First-principles data

| Crystal | Case | Functional | Atomic volume [A^3/atom] | observed |
|---|---|---|---|---|
| stibnite-type Bi2S3 | -2% axial strain in the [001] direction | r²SCAN+D3(BJ) | 24.8 | unstrained Bi2S3 (Pnma): volume 24.91 Å³/atom (diffraction) |